Computed values

Ag6AuPd (P4/mmm, tetragonal) was studied in SevenNet-0 (machine-learned potential), where its stiffness matrix element C44 equals 23.62 GPa, its ν_VRH equals 0.417, its polycrystalline longitudinal elastic wave velocity v_l equals 3.348 km/s, its S-wave velocity of the polycrystalline material equals 1.265 km/s and its elastic Debye temperature θ_D equals 163.9 K.

Within MACE-MPA-0 (machine-learned potential), Zr4C3N (R-3m, rhombohedral) ((10-10) in-plane biaxial strain of +0.8%) is found to have a ΔE vs. the undeformed cell of 2.937 meV per atom and a mean in-plane stress σ_∥ (positive = tensile) of 4.449 GPa.

Within PBE+D3(BJ), gamma-InSe (R3m) (+2% uniaxial strain along [11-20], other dimensions held) is found to have a calculated energy gap of 0.15 eV. When unstrained InSe (layered bulk crystal, polytype not specified, R3m) is measured, the band gap is 1.35 eV (optical transmission).

Within PBE, tetragonal RhTi ((001) in-plane biaxial strain of +2.4%) is found to have a volume of 15.1 Å³ per atom. Measurements on unstrained RhTi (P4/mmm) find a volume of 14.95 Å³/atom (diffraction).

SnPdAg (I4/mmm, tetragonal) was studied in r2SCAN, where its electronic density of states near the Fermi level (within about 0.2 eV) equals 0.320 states/eV per atom.

chalcopyrite ZnGeAs2 was studied in PBEsol, where its bulk modulus B_0 equals 68 GPa.

Within PBE+D3(BJ), BiTeCl (P63mc, hexagonal) ((0001) in-plane biaxial strain of +1.6%) (remark: doubtful) is found to have a total (electronic + ionic) dielectric constant of 25.5.

Within PBEsol, La2SrP2Cl2 (Cc, monoclinic) ((001) in-plane biaxial strain of +1%) is found to have an out-of-plane strain normal to (001) of -0.772 %.

ordered In0.75Ga0.25Sb (P-43m, cubic) was studied in LDA (remark: doubtful), where its lowest zone-center optical phonon frequency (negative if imaginary) equals 41.15 cm^-1.

Within PBEsol, wurtzite GaN (P63mc, hexagonal) is found to have a volume of 11.4 Å³ per atom. In the lab, it shows a volume of 11.52 Å³/atom (diffraction).

GeTiO4 (P-421m) was studied in PET-OMAD-S (machine-learned potential), where its volume equals 9.9 Å³ per atom.

Within LDA, TiMo5N6 (P-3m1, trigonal) is found to have an electronic density of states near the Fermi level (within about 0.4 eV) of 0.643 states/eV per atom.

ordered CuI0.25Cl0.75 (P-43m, cubic) (under biaxial strain of -3% in the (111) plane, other dimensions fixed) was studied in PBEsol (remark: without LO-TO splitting), where its highest Γ-point phonon frequency equals 293 cm^-1.

FeBiO3 (R3c, rhombohedral) (under biaxial strain of +1% in the (0001) plane, other dimensions fixed) was studied in PBEsol (remark: not the ground state), where its net spin moment equals 0.66 μ_B/atom. Experimentally, FeBiO3 (perovskite) has a saturation moment per atom of 0.01 μB (in a saturating field, 5 K, weak ferromagnetism of canted antiferromagnet, epitaxial film, SQUID magnetometry).

Within r2SCAN, Ag (Im-3m, cubic) (remark: doubtful) is found to have an electronic density of states near the Fermi level (within about 0.2 eV) of 0.272 states/eV per atom.

Within SevenNet-0 (machine-learned potential), ordered Y3Sc0.5Al0.5N4 (C2/m, monoclinic) (-1% axial strain in the [001] direction) is found to have a ΔE vs. the undeformed cell of 0.834 meV per atom and a σ (uniaxial, tension positive) of -1.964 GPa.